Benchmark for GdPdAl (P-62m)

### Lattice constant a
| source | value | notes |
|---|---|---|
| DFT-PBEsol | 7.039 Å | calculated |
| experiment | 7.2 Å | 295 K, XRD |

### Lattice constant c
| source | value | notes |
|---|---|---|
| DFT-PBEsol | 4.016 Å | calculated |
| experiment | 4.027 Å | 295 K, XRD |